First-principles data

When a sheet of GeBi2Te4 is calculated with PBEsol, the frequency of the lowest Γ-point optical mode (negative values denote imaginary frequencies) is 28.99 cm-1.
When Cd2SeTe (R3m) (+2% biaxial strain in the (0001) plane, other dimensions held) is calculated with r²SCAN+rVV10, the frequency of the lowest Γ-point optical mode (negative values denote imaginary frequencies) is 31.58 cm-1.
We ran PBEsol on hexagonal SnPt and found that its frequency of the lowest Γ-point optical mode (negative values denote imaginary frequencies) is 76.90 cm-1.
When MgSiP2 (I-42d) (using the MgSiAs2 cell parameters) is calculated with PBEsol, the frequency of the lowest Γ-point optical mode (negative values denote imaginary frequencies) is 132.2 cm-1, the mean high-frequency relative permittivity is 9.145 and the polarization-averaged long-wavelength refractive index is 3.024. When unstrained MgSiP2 (I-42d) is measured, the electronic permittivity is 7.423 (single crystal, in the basal plane, ellipsometry).
When Y2PdInGe4 (P4/mmm) is calculated with PET-OMAD-S (machine-learned potential), the frequency of the lowest Γ-point optical mode (negative values denote imaginary frequencies) is 28.79 cm-1.
We ran PET-MAD-S 1.6 (machine-learned potential) on TaNb6C7 (tantalum niobium carbide) (P-6m2) and found that its frequency of the lowest Γ-point optical mode (negative values denote imaginary frequencies) is 23.71 cm-1.
We ran MACE-MPA-0 (machine-learned potential) on intermetallic MnCoFe6 (R-3m) and found that its frequency of the lowest Γ-point optical mode (negative values denote imaginary frequencies) is 145.9 cm-1.
When PbGe3 (lead germanide) (C2/m) is calculated with PET-OMat-S (machine-learned potential), the frequency of the lowest Γ-point optical mode (negative values denote imaginary frequencies) is 24.33 cm-1.
We ran MACE-MPA-0 (machine-learned potential) on antifluorite Mg2Ge (Fm-3m) (on the lattice of Mg2Si) and found that its frequency of the lowest Γ-point optical mode (negative values denote imaginary frequencies) is 217.1 cm-1.
We ran PBEsol+D3(BJ)-ATM on ZnSe (zinc selenide) (P4/nmm) (ε_biax = +3% in the (001) plane, all other strains zero) and found that its frequency of the lowest Γ-point optical mode (negative values denote imaginary frequencies) is 73.44 cm-1.
We ran LDA on TeSe (P3_221) ((0001) in-plane biaxial strain of -0.8%) and found that its frequency of the lowest Γ-point optical mode (negative values denote imaginary frequencies) is 44.00 cm-1.
When Au5HI4 (I4/mmm) is calculated with rVV10, the frequency of the lowest Γ-point optical mode (negative values denote imaginary frequencies) is -648.0 cm-1.